Calculated properties

GaZnCuS$_3$ [I-42d] was studied in r2SCAN+rVV10, where its volume equals 18.7 Å³/atom. Within DFT-r2SCAN, F in an interstitial position (F$_{i}$) in Ni$_7$CoSi$_8$ [P-1] (remark: with the framework broken) is found to have a single-atom fluorine binding energy in the host of -0.32 eV. Within DFT-HSE06, calcium orthogermanate (Ca$_2$GeO$_4$) [Pnma] is found to have a volume of 14.5 Å³/atom. Measurements on it find a volume of 14.46 Å³/atom (295 K, diffraction). Within DD-r2SCANH with spin-orbit coupling, cubic strontium germanate is found to have an energy by which the lowest direct gap exceeds the band gap with the DD-r2SCANH functional of 0.69 eV. Within DFT-r2SCAN, Y2MnCo2 [Cmce] is found to have a rigidity modulus of 28 GPa and an E-modulus of 74 GPa. GaSe$_2$ [P-1] was studied in DFT-r2SCAN, where its total magnetic moment per atom equals 0.00 μB/atom. Ca8Ga2Al [C2/m] was studied in r2SCAN+rVV10, where its enthalpy of formation equals -0.29 eV atom⁻¹. Substitutional vanadium on the Ga site in Ga$_3$AsTe$_2$Se [Cm] was studied in r2SCAN+rVV10, against HSE06's band edges, where its acceptor energy level E$_A$ measured from the top of the valence band equals 1.07 eV and its depth of the defect's deepest level from the nearer band edge equals 0.32 eV. Mg8Rh4B [Fd-3m] was studied in DFT-r2SCAN, where its enthalpy of formation equals -0.44 eV atom⁻¹. Within DFT-r2SCAN, the AlMgCa(101) surface [Imma] is found to have a surface formation energy of 0.90 J/m2. Within DFT-HSE06, GaZnPS [R3m] is found to have a calculated smallest direct band-gap energy E$_g$,dir of 2.77 eV, a density of 4.06 g/cm³ and an E$_{compound}$ − E$_{competing}$ phases of 28 meV/atom. the hcp hafnium(20-21) surface [P6$_3$/mmc] was studied in DFT-r2SCAN, where its electron work function equals 3.84 eV. In the lab, Hf (P63/mmc) shows a work function of 3.53 eV (Richardson plot, bulk metal, thermionic emission). SnCd$_2$GeP$_4$ [I-4] was studied in DFT-r2SCAN, where its shallow-donor binding energy in the hydrogenic effective-mass approximation equals 6.8 meV, its orbit radius of a donor electron in the hydrogenic model equals 79.0 angstrom and its static dielectric constant for point-charge screening equals 13.4. Within the study of a defect (r2SCAN+rVV10, along one configuration coordinate), substitutional N on the O site (N$_{O}$) in CdI2-type nickel dioxide is found to have a Huang–Rhys parameter S of the defect center of 2.7 and an acceptor emission bandwidth at RT of 0.27 eV. PbZrF6 [C2/m] was studied in DFT-r2SCAN, where its calculated energy band gap equals 5.58 eV. The (0001) surface of Cu2HfGa [P63/mmc] (slab: large) was studied in DFT-r2SCAN, where its r²SCAN adsorption energy of H$_2$O equals -1.17 eV, its r²SCAN adsorption energy of NH$_3$ equals -1.40 eV and its ΔE$_{ad}$(H$_2$O) − ΔE$_{ad}$(NH$_3$) from DFT with r²SCAN equals 0.227 eV.